First-principles data

We ran HSE06 on Ca2Ge2PAs3 in C2 and found that its calculated E_g^dir is 1.705 eV and its m_h* (harmonic average over directions) is 0.286 m₀.
When RuFeRb2O6 in R3m is calculated with rMS-RPBEl (remark: doubtful: it includes the strain energy of another functional's geometry), the RbRuO3–RbFeO3 mixing energy (R-3m endmembers as reference) is -50.61 meV atom⁻¹.
We ran HSE06 on AlCo2Sc2 in Immm (remark: without LO-TO splitting) and found that its highest phonon wavenumber at q = 0 (without LO–TO splitting) is 371 cm-1.
We ran PBEsol on Sn2O3 in P2_1/c and found that its static relative permittivity is 20.6.
When Mg3LiGe8 in R-3m is calculated with AM05, the density of states within about 0.4 eV of the Fermi energy is 0.193 states/eV per atom.
We ran PBEsol on AlScBa2O5 in Imma and found that its average electron effective mass is 0.57 m₀.
When YTeCl in P4/nmm is calculated with PET-OMat-S+D3(BJ) (machine-learned potential), the cell volume per atom is 24.6 Å3/atom.
When RhAlMo2 in Cmmm is calculated with PBEsol, the cell volume per atom is 14.5 Å3/atom.
When Al2MgCa in Fm-3m is calculated with r²SCAN, the enthalpy of formation is -0.08 eV per atom.
When Sn7Ge4Si in P3m1 (biaxially strained by +1.6% in the (0001) plane) is calculated with v2-sregTM, the density of states within about 0.4 eV of the Fermi energy is 0.108 states/eV per atom.
We ran r²SCAN+SOC on YLaRbKTe4 in P2/m ((001) in-plane biaxial strain of +1.6%, no out-of-plane cell relaxation) and found that its total energy per atom referenced to zero strain is 4.208 meV atom⁻¹ and its avg. in-plane stress (+ = tension) is 1.055 GPa.
When Al2Ga2In3As7 in I-4m2 is calculated with LDA, the enthalpy of formation is -0.31 eV per atom.
When Cd2Zn3S4Se in Imm2 is calculated with rMS-RPBEl, the average electron effective mass is 0.16 m₀.
We ran PBEsol on NiAs-type ScTe in P63/mmc (+3% uniaxial strain along [11-20]) and found that its softest optical mode frequency at q = 0 (negative if unstable) is 119.0 cm-1.
We ran AM05 on Ag2O3 in Fdd2 and found that its calculated VBM–CBM gap is 0.40 eV.
We ran PBEsol on ZnRhCa in Imma and found that its softest optical mode frequency at q = 0 (negative if unstable) is 102.3 cm-1, its electron-phonon coupling constant λ is 0.303 and its electron MFP at 300 K is 7.241 nm.
We ran HSE06 on CuKCs4O2Te in P4/mmm (in the unit cell of Cs4KCuO2Se) and found that its calculated VBM–CBM gap is 2.07 eV.
When GaInMo2O8 in Imm2 is calculated with PBEsol, the cell volume per atom is 11.3 Å3/atom.
We ran LDA on La2ScSbTe6 in Cm and found that its m_h* (harmonic average over directions) is 0.547 m₀.
We ran EAM (force field) on TaAu in P4/mmm (on the lattice of TaPt) (remark: doubtful: it relaxed to a cell whose proportions differ from the given one's by over 8%; without LO-TO splitting) and found that its highest phonon wavenumber at q = 0 (without LO–TO splitting) is 147 cm-1.
When BeMg3O4 in I-42m is calculated with PBEsol, the softest optical mode frequency at q = 0 (negative if unstable) is 268.7 cm-1, the relative permittivity ε_r (electronic contribution, averaged over directions) is 3.154, the static refractive index n(0) averaged over directions is 1.776 and the signed birefringence (n_ε − n_ω) is 0.012.
We ran r²SCAN on Cu in Im-3m (remark: doubtful) and found that its energy relative to fcc is 32.49 meV atom⁻¹.
When Pb2CoI6 in C2/m is calculated with r²SCAN+rVV10, the length of lattice vector a is 16.20 Å, the lattice parameter b is 4.319 Å, the lattice constant c is 10.40 Å, the calculated density is 5.808 g cm⁻³, the average nearest-neighbor distance is 2.992 Å and the β (conventional cell) is 104.2 deg.
When SrZn2Cl6 in C2/m is calculated with SevenNet-0+D3(BJ) (machine-learned potential), the cell volume per atom is 27.4 Å3/atom.
We ran PBEsol on Dy2CN2O2 in P-3m1 (in the unit cell of La2CN2O2) and found that its average nearest-neighbor distance is 1.814 Å and its average of the 7 shortest interatomic distances from the Dy site is 2.508 Å.
Measurements on VLiMgO4 (Cmcm) at ambient pressure find a band gap of 3.43 eV (powder, UV-Vis diffuse reflectance). We ran M08-HX on VLiMgO4 in Cmcm (pressurized to 5 GPa) and found that its calculated E_g^dir is 8.940 eV.
When SnAgZnBaGe in Imm2 is calculated with HSEsol, the cell volume per atom is 23.6 Å3/atom.
We ran HSE06 on Li2CdI4 in P-42m and found that its calculated VBM–CBM gap is 3.66 eV.
We ran QSGW on CaAs2O6 in P-31m and found that its calculated VBM–CBM gap is 7.57 eV.
We ran r²SCAN+rVV10 on Pt2Cr in Immm (remark: not the ground state; doubtful) and found that its cell volume per atom is 13.8 Å3/atom.
We ran SOGGA11 on ordered Sn0.5Ge0.5 in F-43m and found that its density of states within about 0.4 eV of the Fermi energy is 0.091 states/eV per atom and its highest zone-center phonon frequency of the computed cell is 231.1 cm-1.
When Mo4W3Ta in Pmmm (biaxially strained by -0.75% in the (100) plane) is calculated with HSE06, the density of states within about 0.2 eV of the Fermi energy is 0.420 states/eV per atom and the avg. in-plane stress (+ = tension) is -4.520 GPa.